| compound | symmetry | method | result | lab value |
|---|---|---|---|---|
| Mg3WN4 | Cmcm | GGA-PBEsol | crystallographic density Dx 4.85 g/cc | - |
| LaPdBiSb | P4/nmm | r²SCAN | cell volume per atom 26.9 Å³ per atom | - |
| NiMnGeO4 | Imma | r2SCAN+U | crystallographic density Dx 5.61 g/cc; E_hull (compound itself excluded from the hull) 13 meV per atom | - |
| rhombohedral Br3GeRb | R3m | HSE06 | computed minimum direct band gap 1.26 eV | - |
| tetragonal KNbO6PbTc | P4/nmm | r²SCAN | cell volume per atom 12.7 Å³ per atom | - |
| rhombohedral Ca3Mg2 | R-3m | r2SCAN+rVV10 | enthalpy of formation -0.04 eV/atom | - |
| monoclinic FeLiO4Si | Pc | r2SCAN+U | enthalpy of formation -2.40 eV/atom | - |
| BaAl2O4 | I-4 | HSE06 | computed energy gap 5.86 eV | BaAl2O4 (P63): optical gap 6.5 eV (roughly, at 10 K, by ultraviolet excitation spectroscopy, on a powder) |